First-principles data

We ran r²SCAN+SOC on LaAuGa2 (space group R-3m, No. 166) ((0001) biaxial strain, ε = -1.5%) and found that its mean atomic volume is 21.8 Å³ per atom.
We ran DFT-r2SCAN on Hf2TaW2N5 (space group P3m1, No. 156) and found that its mean atomic volume is 10.9 Å³ per atom.
When L12 HfPt3 (space group Pm-3m, No. 221) is calculated with PET-OMAD-S (machine-learned potential), the mean atomic volume is 15.8 Å³ per atom. When HfPt3 (P63/mmc) is measured, the volume is 15.83 Å³/atom (diffraction).
We ran DFT-PBEsol on Hf3ZrO (space group Pm-3m) and found that its mean atomic volume is 17.8 Å³ per atom.
When Cd3Pt6CoNi2 (space group C2/m, No. 12) is calculated with MACE-MPA-0 (machine-learned potential), the mean atomic volume is 15.5 Å³ per atom.
We ran rev-vdW-DF2 on FeRhCoSi (space group F-43m, No. 216) (uniaxial [001] strain of +1%) and found that its mean atomic volume is 12.0 Å³ per atom.
When GaAl3N4 (space group Cm, No. 8) is calculated with DFT-r2SCAN, the mean atomic volume is 10.6 Å³ per atom.
We ran DFT-r2SCAN on PdCu2Ga (space group P4/mmm) and found that its mean atomic volume is 13.0 Å³ per atom.
When ZrVO4 (space group Pc, No. 7) is calculated with HISS, the mean atomic volume is 10.5 Å³ per atom.
We ran SevenNet-0+D3(BJ) (machine-learned potential) on antifluorite dimagnesium carbide ((001) biaxial strain, ε = +3%) and found that its mean atomic volume is 13.4 Å³ per atom.
We ran DFT (LDA) on AsSeCl (space group C2/m, No. 12) (at 4 gigapascals) and found that its mean atomic volume is 21.1 Å³ per atom.
We ran DFT-PBEsol on Zr2VMn (space group R-3m) and found that its mean atomic volume is 16.7 Å³ per atom.
When AtF3 (space group Cmcm, No. 63) is calculated with rVV10, the mean atomic volume is 17.8 Å³ per atom.
When SbNS2Cl6 (space group Immm, No. 71) (at 2 gigapascals) is calculated with r²SCAN+D3(BJ), the mean atomic volume is 23.1 Å³ per atom. Experiment gives SbNS2Cl6 (Immm) at ambient pressure a volume of 26.22 Å³/atom (diffraction).
When YRu2GeSi (space group I4mm, No. 107) ((001) biaxial strain, ε = +3%) is calculated with rMS-RPBEl, the mean atomic volume is 17.7 Å³ per atom.
When Zn3S2Te (space group I-4m2, No. 119) ((001) biaxial strain, ε = +3.6%) is calculated with DFT-r2SCAN, the mean atomic volume is 22.9 Å³ per atom.
We ran vdW-DF2 on Li2IrGa (space group F-43m, No. 216) and found that its mean atomic volume is 14.4 Å³ per atom. Measurements on Li2IrGa (Fm-3m) find a volume of 13.77 Å³/atom (diffraction).
We ran HISS on HgZnS2 (space group I-42d, No. 122) (at 4.5 gigapascals) and found that its mean atomic volume is 21.1 Å³ per atom.
When CaTc2O8 (space group P-3m1) is calculated with r²SCAN+D3(BJ), the mean atomic volume is 15.5 Å³ per atom.
When ZrS2 (space group R-3m) (+1% biaxial strain in the (0001) plane) is calculated with rVV10, the mean atomic volume is 23.6 Å³ per atom.
When wurtzite zinc(II) selenide is calculated with DFT-PBEsol, the mean atomic volume is 22.3 Å³ per atom. In the lab, ZnSe (P63mc) shows a volume of 22.39 Å³/atom (diffraction).
We ran SevenNet-l3i5 (machine-learned potential) on Rb2NaAgTiSe4 (space group C222, No. 21) (at 4 gigapascals) and found that its mean atomic volume is 27.4 Å³ per atom.
When LaAgBi2 (space group P4/nmm, No. 129) is calculated with DFT-HSE06, the mean atomic volume is 28.3 Å³ per atom.
When InGa2P3 (space group I-4m2, No. 119) ((001) biaxial strain, ε = -1.2%) is calculated with DFT-HSE06, the mean atomic volume is 21.7 Å³ per atom.
We ran optB88-vdW on Sc6O (space group P-31m, No. 162) and found that its mean atomic volume is 20.5 Å³ per atom.
When WRh (space group Pmma) (+2.4% biaxial strain in the (010) plane) is calculated with HISS, the mean atomic volume is 14.8 Å³ per atom.
When LiScAuGa (space group F-43m, No. 216) is calculated with PET-OMat-S (machine-learned potential), the mean atomic volume is 16.6 Å³ per atom.
When Ba2LaBiO6 (space group R-3, No. 148) is calculated with DFT-HSE06, the mean atomic volume is 16.9 Å³ per atom.
When TaNbPdNi (space group P4mm, No. 99) is calculated with rSCAN, the mean atomic volume is 15.4 Å³ per atom.
When half-Heusler titanium cobalt antimonide (uniaxial [110] strain of -3%) is calculated with DFT-r2SCAN, the mean atomic volume is 16.5 Å³ per atom.
When Hf2WCu (space group P4/mmm, No. 123) is calculated with rMS-RPBEl, the mean atomic volume is 17.5 Å³ per atom.
We ran DFT-r2SCAN on Mg6Te5S (space group Pm, No. 6) and found that its mean atomic volume is 31.7 Å³ per atom.